formula & space group & system & functional & result & expt. \\
\hline
ZB InP & - & after r2SCAN+rVV10 structural relaxation & DD-RSH-CAM with spin-orbit coupling & calculated band gap 1.4 eV & band gap 1.35 eV (sphalerite, at Γ) \\
δ′-Al3Li & - & - & BEEF-vdW & bulk modulus B_0 68 GPa & - \\
211 MAX phase AlCTi2 & - & - & r2SCAN+D4 & isotropic modulus of rigidity 125 GPa; orientation-averaged Young's modulus 294 GPa; ν_iso 0.172; second-order elastic constant C11 330 GPa; second-order elastic constant C12 66.9 GPa; second-order elastic constant C13 63.5 GPa & shear modulus 118 GPa, Young's modulus 277 GPa (polycrystal, ultrasonic speeds of sound), Poisson's ratio 0.19 \\
orthorhombic Ir2S3 & Pbcn & - & MS2 & V/N 16 Å3/atom & - \\